crystal & symmetry & experiment & functional & mean atomic volume [Å³/atom] \\
\hline
C15 Pt$_{2}$La & Fd$\bar{3}$m, #227 & volume = 19.63 Å³/atom (diffraction) & DFT-PBEsol & 19.4 \\